DFT results

Q: What does r2SCAN give for ilmenite-type zinc metastannate?
A: The mean atomic volume is 11 A^3/atom.

Task: estimate the r2SCAN result for LaP7 (P2_1/c, no. 14).
Answer: mean atomic volume 21 A^3/atom

Task: estimate the r2SCAN result for Cr3Se3S (Cm).
Answer: mean atomic volume 19 A^3/atom

Q: What does r2SCAN give for Sr3MgSiN4 (Pnna)?
A: The mean atomic volume is 16 A^3/atom.

Q: What does r2SCAN give for barium pyrosulfate (BaS2O7) (P-1, no. 2)?
A: The mean atomic volume is 19 A^3/atom.

Task: estimate the r2SCAN result for K3Na4Si3(BF4)F18 (Imm2, no. 44).
Answer: mean atomic volume 13 A^3/atom
In experiments on it, the volume is 13.13 Å³/atom (diffraction).

Q: What does r2SCAN give for K3NaP2O6F2 (P-3m1, no. 164)?
A: The mean atomic volume is 15 A^3/atom.
Measurements on it find a volume of 15.14 Å³/atom (diffraction).

Q: What does r2SCAN give for tungsten dinitride (WN2) (P6_422, no. 181)?
A: The mean atomic volume is 21 A^3/atom.
Experiment gives WN2 (R-3m) a volume of 13.18 Å³/atom (diffraction).

Q: What does r2SCAN give for CsZn2HP2O8 (Cmce, no. 64)?
A: The mean atomic volume is 15 A^3/atom.

Q: What does r2SCAN give for La2Bi4O9 (C2, no. 5)?
A: The mean atomic volume is 17 A^3/atom.

Task: estimate the r2SCAN+rVV10 result for ScTe2 (Immm, no. 71).
Answer: mean atomic volume 27 A^3/atom

Q: What does r2SCAN+rVV10 give for Mo3Te4Se2 (P3m1)?
A: The mean atomic volume is 25 A^3/atom.